DFT results

Q: What does PET-OMat-S (machine-learned potential) give for GeSi2O6 (#21) (uniaxial strain ε = -1% along [001])?
A: The volume is 14.9 Å³/atom.

Task: estimate the DFT (PBE) result for calcite-type MnCO3 (spin-polarized, FM).
Answer: volume 10.6 Å³/atom
In the lab, MnCO3 (R-3c) shows a volume of 10.32 Å³/atom (diffraction).

Task: estimate the SevenNet-l3i5 (machine-learned potential) result for SnGe3Si2N8 (Pm) (+2.4% biaxial strain in the (001) plane).
Answer: volume 13.0 Å³/atom

Task: estimate the rev-vdW-DF2 result for ordered Sn0.75Ge0.25O (#8) (P = 4 GPa).
Answer: volume 15.5 Å³/atom

Task: estimate the PET-OMat-S (machine-learned potential) result for ordered AlAs0.5Sb0.5 (#115).
Answer: volume 26.8 Å³/atom

Q: What does MACE-MPA-0 (machine-learned potential) give for Cd5HgSe6 (P-3m1) (at 0.5 GPa)?
A: The volume is 23.7 Å³/atom.

Q: What does PET-OMat-S (machine-learned potential) give for Ga3Al3N3As2P (#157)?
A: The volume is 16.7 Å³/atom.

Task: estimate the DFT (PBE) result for PtNiGeSi (#31).
Answer: volume 14.7 Å³/atom

Task: estimate the PBE+D3(BJ) result for Bi5AsSe3Te3 (#156).
Answer: volume 29.7 Å³/atom

Task: estimate the optB88-vdW result for ZrHfGe2Si2 (C2).
Answer: volume 17.7 Å³/atom

Q: What does MACE-MPA-0 (machine-learned potential) give for WMoIrPt (#25) (uniaxial strain ε = +2% along [001])?
A: The volume is 15.3 Å³/atom.

Q: What does DFT (PBEsol) give for In3GaSb2As2 (P3m1)?
A: The volume is 30.0 Å³/atom.

Task: estimate the DFT (PBEsol) result for Al3P2As (C222).
Answer: volume 21.2 Å³/atom

Task: estimate the DFT (PBE) result for ScInGa2O6 (#8).
Answer: volume 12.5 Å³/atom

Q: What does DFT (PBEsol) give for C14 Laves phase TiFe2 (#194) (under biaxial strain of -2% in the (11-20) plane)?
A: The volume is 11.6 Å³/atom.
As measured, unstrained TiFe2 (P63/mmc) has a volume of 12.89 Å³/atom (diffraction).

Q: What does DFT (PBEsol) give for MoN (#194)?
A: The volume is 9.8 Å³/atom.
Experiment gives MoN (P63mc) a volume of 10.01 Å³/atom (diffraction).

Task: estimate the PET-OMat-S (machine-learned potential) result for elpasolite Cs2LiLaCl6 (#225) (P = 2 GPa).
Answer: volume 29.2 Å³/atom

Q: What does DFT (r2SCAN) give for K4PI (#166)?
A: The volume is 44.3 Å³/atom.

Q: What does PET-OMAD-S (machine-learned potential) give for ordered Zr0.125Hf0.875Si (#47)?
A: The volume is 17.2 Å³/atom.

Task: estimate the vdW-DF-cx result for C15 CaAl2.
Answer: volume 21.1 Å³/atom
When CaAl2 (Fd-3m) is measured, the volume is 21.49 Å³/atom (diffraction).

Task: estimate the DFT (PBEsol) result for ordered Ta1.5Nb1.5VN4 (#156) (uniaxial strain ε = -2% along [11-20]).
Answer: volume 10.0 Å³/atom

Task: estimate the DFT (PBE) result for Co2Ni2Cu4Al7 (#156) (under biaxial strain of -2.4% in the (0001) plane).
Answer: volume 13.7 Å³/atom

Q: What does PET-OMat-S (machine-learned potential) give for ordered Ga0.5Al0.5N (#156) (under biaxial strain of -1.5% in the (11-20) plane)?
A: The volume is 11.0 Å³/atom.

Task: estimate the MEAM (force field) result for Y3Pd4 (#148) (P = 2 GPa).
Answer: volume 19.9 Å³/atom

Q: What does DFT (PBE) give for ScTa (#123)?
A: The volume is 20.2 Å³/atom.

Q: What does GFN1-xTB (tight binding) give for Al3InP4 (P-43m)?
A: The volume is 22.6 Å³/atom.

Task: estimate the PBE+D3 result for GaAs (#194).
Answer: volume 19.4 Å³/atom
Experiment gives GaAs (F-43m) a volume of 22.59 Å³/atom (diffraction).

Q: What does SevenNet-0 (machine-learned potential) give for ordered Sc0.6In0.2Ga0.2N (#107) (uniaxial strain ε = -0.5% along [001])?
A: The volume is 11.4 Å³/atom.

Task: estimate the PBE+D3(BJ) result for CuAl2SnO6 (#164).
Answer: volume 11.1 Å³/atom

Q: What does MACE-MPA-0 (machine-learned potential) give for CoAg (P4/nmm)?
A: The volume is 14.7 Å³/atom.

Q: What does DFT (PBE) give for ScAuGa (#186) (under biaxial strain of +0.8% in the (0001) plane)?
A: The volume is 18.7 Å³/atom.

Task: estimate the LAK result for GaP.
Answer: volume 21.0 Å³/atom
As measured, it has a volume of 20.24 Å³/atom (diffraction).